DFT results

DFT-PBE run on rutile ZnF2, biaxially strained by +2.4% in the (001) plane finished: strain along the (001) plane normal = -1.970 %
PBE+D3 run on In4GaP3As2 in R3m, no. 160, biaxially strained by -2.4% in the (0001) plane finished: calculated electronic band gap = 0.00 eV
SevenNet-l3i5 (machine-learned potential) run on La2YAlO6 in R-3, no. 148 (remark: without LO-TO splitting) finished: highest Γ-point phonon frequency = 661 cm^-1
DFT-PBEsol run on Mg3SbBi in P3m1, no. 156, biaxially strained by +0.8% in the (0001) plane finished: strain along the (0001) plane normal = -0.490 %
DFT-PBEsol run on cuprite-type Ag2O, +0.75% uniaxial strain parallel to [110] finished: strain energy E_s = -0.029 meV per atom, uniaxial tensile stress (negative in compression) = -0.049 GPa
DFT-PBEsol run on LiBiSe3 in R-3c, no. 167 finished: formation energy from the elements = -0.29 eV atom⁻¹
DFT-r2SCAN run on ZrGeSiO6 in P2, no. 3 finished: m_e* = 0.69 m_0
MACE-MPA-0 (machine-learned potential) run on cubic perovskite BaTiO3, P = 4 GPa finished: volume = 12.8 Å³ per atom [measured: BaTiO3 (Pm-3m) at ambient pressure: volume = 12.86 Å³/atom (diffraction)]